First-principles data

tetragonal ordered Mg0.25Cd0.25Zn0.5O(110) (space group I-42m) (top layer O, then 2 Zn, from the bulk band edges) was studied in HSE06, where its ionization potential (IP) equals 7.21 eV. tetragonal Bi3Ca5O(101) (space group I4/mcm) (top layer a half layer of Ca, then Bi) was studied in r2SCAN+rVV10, where its shift of the outer Ca atoms toward the vacuum, relative to the slab midplane equals -0.39 angstrom. A random substitutional alloy of Pt3In0.5Mn0.5 (space group Pm-3m) was studied in r²SCAN, where its mean separation between nearest-neighbor platinum and indium atoms equals 2.83 angstrom and its mean separation between nearest-neighbor platinum and manganese atoms equals 2.78 angstrom. tetragonal Ti4O5(110) (space group I4/m) (top layer O, then Ti and, on the other side, top layer TiO, then TiO) was studied in r²SCAN, where its average surface energy equals 1.68 J/m^2 and its average isotropic surface stress (positive = tensile) equals 3.2 N/m. Within r²SCAN, B-Ta2O5 is found to have a calculated lowest direct energy gap with spin–orbit effects of 3.83 eV. In the lab, Ta2O5 (Amm2) shows a band gap of 4.0 eV (powder, diffuse reflectance). Li_Ca in tetragonal Cu2CaO4 (space group I41/a) (assuming phase equilibrium with the bulk decomposition products) was studied in r2SCAN with HSE06 band edges, where its defect formation energy E^f for a mid-gap Fermi level equals 2.62 eV. Within HSE06, full-Heusler CrRu2Ge(111) (top layer Ge, then Ru, from the bulk band edges) is found to have a CBM depth below vacuum of 4.20 eV. C15 Rh2Pu(110) (top layer a half layer of PuRh, then Rh, PuRh, Rh, PuRh, Rh, PuRh and Rh) was studied in r²SCAN, where its E_vac − EF equals 3.38 eV. orthorhombic Sn2Nb(001) (space group Fddd) (top layer a half layer of Sn, then Sn) was studied in r²SCAN, where its shift of the outer Sn atoms toward the vacuum, relative to the slab midplane equals -0.56 angstrom. Within r2SCAN with HSE06 band edges, K_Ba in tetragonal BaMo4O16P2 (space group I-42m) (at the allowed chemical potentials that minimize its formation energy) (remark: further charges may be stable) is found to have a charge-state 0 formation energy (EF at the VB maximum) of 0.46 eV and a charge-state -1 formation energy (EF at the VB maximum) of 1.94 eV. The (001) surface of BaLu2O4 (space group Pnma) (ending in O over BaO) was studied in r²SCAN, where its shift of the outer O atoms toward the vacuum, relative to the slab midplane equals -0.24 angstrom. Within HSE06, the O_P–Si_In pair in zinc-blende InP (space group F-43m) is found to have a (2+/0) transition level above the valence band of 0.79 eV and a (2+/0) transition level below the conduction band of 0.56 eV.